Simulation summary

tetragonal barium strontium hafnium oxide (BaSrHf2O6) (P4/mmm, no. 123), at 3 GPa by PET-MAD-S 1.6 (machine-learned potential) => volume per atom 14.0 Å3/atom
hexagonal hafnium titanium nitride (HfTi5N6) (P-6m2, no. 187) by PBEsol => volume per atom 9.7 Å3/atom
tetragonal Ge1 Mo1 Si5 W2 (I4mm, no. 107) by PBEsol => volume per atom 13.6 Å3/atom
hexagonal N2 O2 V1 Y2 (P-6m2, no. 187), at 2.5 GPa by r2SCAN => volume per atom 12.8 Å3/atom
rhombohedral Br3 I3 Rb2 S1 (R3m, no. 160) by LDA => volume per atom 32.1 Å3/atom
monoclinic Al1 As3 Ga3 N1 (Cm, no. 8) by GFN1-xTB (tight binding) => volume per atom 20.3 Å3/atom
CrFeCl4 (Cm) by rev-vdW-DF2 => volume per atom 21.0 Å3/atom
CrFe4 (C2/m), +2.4% uniaxial strain along [001] by PBEsol (remark: doubtful) => volume per atom 11.1 Å3/atom
hexagonal Ba2 Mn2 O1 Sb2 (P6_3/mmc, no. 194), ε_biax = +1% in the (0001) plane by PBEsol => volume per atom 26.5 Å3/atom [expt.: unstrained Ba2 Mn2 O1 Sb2 (P63/mmc): volume 27.50 Å³/atom (diffraction)]
delafossite silver indium oxide by r²SCAN+D4 => volume per atom 14.7 Å3/atom [expt.: volume 14.63 Å³/atom (diffraction)]
anticotunnite cesium selenide by PBE+D3(BJ) => volume per atom 43.4 Å3/atom
rhombohedral C1 Si3 (R3m, no. 160) by SevenNet-0 (machine-learned potential) => volume per atom 14.5 Å3/atom